First-principles data

crystal, space group, system, experiment, theory, result
orthorhombic ZnSiN2, "Pna2_1, #33", -2% biaxial strain in the (010) plane, "ZnSiN2 (Pna21): a = 5.246, b = 6.28, c = 5.022 Å (powder XRD, on the paper's own axes)", DFT (PBE), length of lattice vector a 5.178 angstrom; cell parameter along the b axis 6.404 angstrom; cell parameter along the c axis 4.971 angstrom; mass density 4.896 g cm⁻³; average nearest-neighbor distance ⟨d_NN⟩ 1.816 angstrom; shortest bond length from N to its first coordination sphere 1.740 angstrom
Ir3Zr2Li3B, "R3m, #160", -1.5% uniaxial strain along [0001], -, DFT (PBEsol), length of lattice vector a 5.708 angstrom; cell parameter along the c axis 13.07 angstrom; mass density 10.68 g cm⁻³; average nearest-neighbor distance ⟨d_NN⟩ 2.215 angstrom; shortest bond length from Zr to its first coordination sphere 2.568 angstrom; longest Zr–X distance (X = first-shell neighbor) 2.898 angstrom
LaLiSb2O7, "I-4m2, #119", -1.5% biaxial strain in the (001) plane, -, DFT-LDA, length of lattice vector a 3.816 angstrom; cell parameter along the c axis 19.79 angstrom; mass density 5.779 g cm⁻³; average nearest-neighbor distance ⟨d_NN⟩ 2.021 angstrom; shortest bond length from La to its first coordination sphere 2.557 angstrom; longest La–X distance (X = first-shell neighbor) 2.698 angstrom
ordered GaP0.4As0.4Sb0.2, "R3m, #160", -, -, DFT (PBE), length of lattice vector a 4.062 angstrom; cell parameter along the c axis 49.86 angstrom; mass density 4.770 g cm⁻³; average nearest-neighbor distance ⟨d_NN⟩ 2.448 angstrom; shortest bond length from As to its first coordination sphere 2.486 angstrom; longest As–X distance (X = first-shell neighbor) 2.491 angstrom
ordered TaMoS2.5Se1.5, "Pm, #6", -0.5% biaxial strain in the (001) plane, -, PBE+D3(BJ), length of lattice vector a 5.644 angstrom; cell parameter along the b axis 3.261 angstrom; cell parameter along the c axis 12.27 angstrom; mass density 6.995 g cm⁻³; average nearest-neighbor distance ⟨d_NN⟩ 2.452 angstrom; shortest bond length from Mo to its first coordination sphere 2.414 angstrom
ordered Sn0.75Si0.25C, "P-43m, #215", -, -, DFT (PBEsol), length of lattice vector a 4.855 angstrom; mass density 6.272 g cm⁻³; average nearest-neighbor distance ⟨d_NN⟩ 2.017 angstrom
SiPbN2F2, "Cmmm, #65", -, -, DFT (PBEsol), length of lattice vector a 6.257 angstrom; cell parameter along the b axis 7.501 angstrom; cell parameter along the c axis 2.989 angstrom; mass density 7.135 g cm⁻³; average nearest-neighbor distance ⟨d_NN⟩ 1.897 angstrom
WMoIrAg, Pmm2, -, -, DFT-LDA, length of lattice vector a 2.738 angstrom; cell parameter along the b axis 4.445 angstrom; cell parameter along the c axis 4.890 angstrom; mass density 16.18 g cm⁻³; average nearest-neighbor distance ⟨d_NN⟩ 2.736 angstrom; shortest bond length from Mo to its first coordination sphere 2.734 angstrom
Ni6Pt3Fe2Mn, "Pmm2, #25", +2.4% biaxial strain in the (100) plane, -, DFT (PBEsol), length of lattice vector a 3.526 angstrom; cell parameter along the b axis 3.741 angstrom; cell parameter along the c axis 11.12 angstrom; mass density 12.50 g cm⁻³; average nearest-neighbor distance ⟨d_NN⟩ 2.510 angstrom; shortest bond length from Fe to its first coordination sphere 2.436 angstrom
tetragonal HfSrO3, "I4/mcm, #140", -, HfSrO3 (perovskite): density = 7.74 g/cm³ (from unit-cell volume), DFT (PBE), length of lattice vector a 5.779 angstrom; cell parameter along the c axis 8.325 angstrom; mass density 7.504 g cm⁻³; average nearest-neighbor distance ⟨d_NN⟩ 2.194 angstrom; d_min(Hf–any atom) 2.081 angstrom
Co2Sc3Si3, "Cmcm, #63", at 10 GPa, -, DFT (PBEsol), length of lattice vector a 3.817 angstrom; cell parameter along the b axis 9.620 angstrom; cell parameter along the c axis 12.43 angstrom; mass density 4.906 g cm⁻³; average nearest-neighbor distance ⟨d_NN⟩ 2.400 angstrom; shortest bond length from Si to its first coordination sphere 2.216 angstrom
In2Ga2P3As, Pmm2, +2% uniaxial strain along [100], -, DFT (PBEsol), length of lattice vector a 4.100 angstrom; cell parameter along the b axis 8.066 angstrom; cell parameter along the c axis 5.684 angstrom; mass density 4.743 g cm⁻³; average nearest-neighbor distance ⟨d_NN⟩ 2.434 angstrom; shortest bond length from Ga to its first coordination sphere 2.374 angstrom
tetragonal La2CoO4, I4/mmm, spins ferromagnetic, -, DFT (PBE), length of lattice vector a 3.824 angstrom; cell parameter along the c axis 12.83 angstrom; mass density 7.090 g cm⁻³; average nearest-neighbor distance ⟨d_NN⟩ 2.150 angstrom
YLa3O6, "P3m1, #156", -0.5% biaxial strain in the (0001) plane, -, DFT (PBE), length of lattice vector a 3.862 angstrom; cell parameter along the c axis 12.31 angstrom; mass density 6.284 g cm⁻³; average nearest-neighbor distance ⟨d_NN⟩ 2.381 angstrom; shortest bond length from La to its first coordination sphere 2.320 angstrom; longest La–X distance (X = first-shell neighbor) 2.676 angstrom
Rh3Si2, "P-3m1, #164", +1% biaxial strain in the (0001) plane, -, r2SCAN meta-GGA, length of lattice vector a 4.007 angstrom; cell parameter along the c axis 4.998 angstrom; mass density 8.716 g cm⁻³; average nearest-neighbor distance ⟨d_NN⟩ 2.417 angstrom; shortest bond length from Si to its first coordination sphere 2.392 angstrom; longest Si–X distance (X = first-shell neighbor) 2.606 angstrom
PdZnO2, "Pmna, #53", +2% biaxial strain in the (010) plane, -, DFT (PBE), length of lattice vector a 5.482 angstrom; cell parameter along the b axis 4.156 angstrom; cell parameter along the c axis 4.449 angstrom; mass density 6.679 g cm⁻³; average nearest-neighbor distance ⟨d_NN⟩ 2.045 angstrom; shortest bond length from Zn to its first coordination sphere 2.054 angstrom